Simulation summary

Pb2GeBr6 [R-3m]
functional: rev-vdW-DF2
incompressibility: 18 GPa

ε-Ti2N [P42/mnm, tetragonal]
functional: AM05
average DOS within approximately ±0.2 eV of the Fermi level: 0.479 states/eV per atom

In2BAs3 [I4/mmm, tetragonal]
functional: r2SCAN
remark: doubtful
average DOS within approximately ±0.2 eV of the Fermi level: 0.526 states/eV per atom

YV2Co2 [I4/mmm, tetragonal]
functional: MACE-MPA-0 (machine-learned potential)
remark: doubtful: it relaxed to a cell whose proportions differ from the given one's by over 8%
incompressibility: 80 GPa

B3N2As [P3m1, trigonal]
functional: GFN1-xTB (tight binding)
mean atomic volume: 8.4 Å³/atom

TlGeBiI6 [P312, trigonal]
functional: r2SCAN
mean atomic volume: 44.5 Å³/atom

Ba2Al2O5 [P4/mmm]
functional: PBEsol
remark: without LO-TO splitting
highest Γ-point phonon frequency: 799 1/cm

Hg3Zn4Te7 [Cm, monoclinic]
functional: r2SCAN+SOC
remark: doubtful: it includes the strain energy of another functional's geometry
E_form: -0.41 eV per atom

YAsO4 [P21/c, monoclinic]
functional: vdW-DF-cx
calculated VBM–CBM gap: 2.12 eV

TiPd2Ag4 [C2/m], +1% uniaxial strain along [010]
functional: PBEsol
mean atomic volume: 15.8 Å³/atom

ZnS [P63mc]
functional: HSE06
mean atomic volume: 19.9 Å³/atom
measured: volume = 19.78 Å³/atom (16-layer polytype, diffraction)

Mn2CoSi [F-43m, cubic]
functional: PBEsol
average DOS within approximately ±0.2 eV of the Fermi level: 0.772 states/eV per atom
Fermi-surface average of vF: 1.364 10⁵ m/s
spin polarization P close to the Fermi level: 97.61 %
max. atomic spin moment ms: 2.494 μ_B

GdAg2In [Fm-3m, cubic]
functional: PET-OMat-S (machine-learned potential)
mean atomic volume: 21.9 Å³/atom
measured: volume = 21.12 Å³/atom (diffraction)

Pb4SSeTe2 [Imma, orthorhombic], +4.5% shear, axes [010] and [001]
functional: r2SCAN
average nearest-neighbour interatomic distance: 3.097 Å
smallest first-neighbour distance of sulfur: 3.041 Å
longest S–neighbour distance in the first coordination sphere: 3.055 Å

Na2Hg2CaBi2 [R-3m, rhombohedral]
functional: vdW-DF-C09
remark: without LO-TO splitting
highest Γ-point phonon frequency: 179 1/cm

As3N5 [C2/c], at 5 GPa
functional: HSE06
CBM effective mass: 0.36 m_0

KSrHgSb [P-43m]
functional: PBEsol
C44: 18.59 GPa
νH: 0.210
polycrystalline P-wave velocity: 2.877 km s⁻¹
polycrystalline transverse sound velocity: 1.744 km s⁻¹
θD^el: 179.8 K

C6H14S5 [C2, monoclinic], at 3 GPa
functional: r2SCAN+D3(BJ)
mean atomic volume: 9.7 Å³/atom

Ta7Fe [Im-3m, cubic]
functional: MS-B86bl
calculated VBM–CBM gap: 0.00 eV

WMo3S6Se2 [Imm2, orthorhombic], at 2 GPa
functional: r2SCAN+D3(BJ)
mean atomic volume: 17.9 Å³/atom

Fe3AlN4 [R3m, rhombohedral], -1.2% equibiaxial strain in (0001)
functional: LDA
remark: doubtful
total magnetic moment per atom: 0.00 μB/atom

C28H16N2 [C2/c, monoclinic], at 3 GPa
functional: RS-DDH
calculated VBM–CBM gap: 2.57 eV

Co4AgNiAl2 [Cmmm]
functional: MACE-MPA-0 (machine-learned potential)
lowest optical phonon frequency at Γ (imaginary shown as negative): -33.92 1/cm

Rh6Zn3Al2Ga [Cmmm]
functional: PET-OMat-S (machine-learned potential)
mean atomic volume: 13.7 Å³/atom

HfZrW4Mo2C6 [Pm, monoclinic]
functional: PET-OMat-S (machine-learned potential)
lowest optical phonon frequency at Γ (imaginary shown as negative): 54.92 1/cm

Mg2Cd2S3Se [P4/mmm, tetragonal]
functional: r2SCAN
density: 4.698 g cm⁻³
average nearest-neighbour interatomic distance: 2.703 Å
lattice parameter along the a axis: 5.407 Å
lattice parameter c: 5.424 Å
⟨d⟩ from the Mg site to its 6 NNs: 2.706 Å

Hf2Ge [I4/mcm, tetragonal], +1.6% (110) biaxial strain, out-of-plane dimension fixed
functional: EV93
remark: doubtful
average DOS within approximately ±0.2 eV of the Fermi level: 0.389 states/eV per atom

CoHgF2 [R-3m], spins up-up-down-down
functional: PBEsol
average nearest-neighbour interatomic distance: 2.249 Å

BaBiPO6 [P312]
functional: PBEsol
incompressibility: 100 GPa

YZn2O6 [P-31m, trigonal], keeping the YMn2O6 lattice
functional: PBEsol
589 nm reflectivity: 61.79 %
index of refraction n for 589 nm light: 1.307
optical constant k at λ = 589 nm: 2.891
index of refraction n for 193 nm light: 1.763
optical constant k at λ = 193 nm: 0.181

BaSi7P10 [P1, triclinic]
functional: HSE06
calculated Eg (direct): 1.491 eV

Co3NiAl2 [Cm, monoclinic], +1.6% equibiaxial strain in (100)
functional: HSEsol
total magnetic moment per atom: 0.96 μB/atom